formula & symmetry & case & theory & result & lab value \\
\hline
Sn2GeSi4 & R3m & - & SevenNet-0 (machine-learned potential) & c$_{44}$ 12.74 GPa; Poisson's ratio (Hill) 0.370; hardness (Vickers, empirical estimate) 2.543 GPa; polycrystalline P-wave velocity 4.462 km/s; S-wave velocity of the polycrystalline material 2.025 km/s; Debye temperature from elastic constants 234.4 K & - \\
Cr$_{2}$YLaO$_{6}$ & R3 & - & MACE-MPA-0 (machine-learned potential) & c$_{44}$ 78.81 GPa; Poisson's ratio (Hill) 0.297; polycrystalline P-wave velocity 6.710 km/s; S-wave velocity of the polycrystalline material 3.604 km/s; Debye temperature from elastic constants 523.8 K & - \\
wurtzite HgSe & P63mc & on the lattice of CdSe & GGA-PBE & c$_{44}$ 10.48 GPa; Poisson's ratio (Hill) 0.385; polycrystalline P-wave velocity 2.924 km/s; S-wave velocity of the polycrystalline material 1.264 km/s; Debye temperature from elastic constants 137.1 K & unstrained HgSe (F-43m): Poisson's ratio 0.361 (isotropic average of measured elastic constants), Debye temperature 151 K (from elastic constants, 10 MHz pulse-echo elastic constants) \\
V4ZnC3 & P63/mmc & - & MACE-MPA-0 (machine-learned potential) & c$_{44}$ 131.0 GPa; Poisson's ratio (Hill) 0.278; polycrystalline P-wave velocity 8.197 km/s; S-wave velocity of the polycrystalline material 4.543 km/s; Debye temperature from elastic constants 687.5 K & - \\